Simulation summary

Sr2N2Cl [C2/c, no. 15] was studied in r2SCAN meta-GGA, where its volume equals 20 Å³ per atom. Within DFT (PBEsol), NaScPb2O6 [R3, no. 146] is found to have a volume of 13 Å³ per atom. Measurements on NbIr3 (Pm-3m) find a volume of 14.75 Å³/atom (diffraction). Within DFT (PBEsol), NbIr3 [Pm-3m] is found to have a volume of 15 Å³ per atom. Within CHGNet 0.3.0 (machine-learned potential), Mg2CdS3 [Cc, no. 9] is found to have a volume of 24 Å³ per atom. Within PET-OMat-S (machine-learned potential), KNaCd2As2 [P4mm, no. 99] is found to have a volume of 27 Å³ per atom. Within r2SCAN meta-GGA, K2ThSb2 [P-3m1, no. 164] is found to have a volume of 38 Å³ per atom. BeC2 [P4_2/mnm, no. 136] was studied in vdW-DF3-opt1, where its volume equals 9 Å³ per atom. Within HSEsol, Ni3C [R-3c] (+2% uniaxial strain along [11-20]) is found to have a volume of 9 Å³ per atom. Zr6Al3CN2 [C2/m, no. 12] was studied in r2SCAN+D3(BJ), where its volume equals 16 Å³ per atom. CuSnAsTe [R3m, no. 160] was studied in PET-OMAD-S (machine-learned potential), where its volume equals 27 Å³ per atom. Within HSE12, LaSc3S4 [Pm-3m] (+0.75% biaxial strain in the (001) plane) is found to have a volume of 20 Å³ per atom. Within DFT (PBEsol), Mg5CdO6 [P2/m, no. 10] is found to have a volume of 10 Å³ per atom.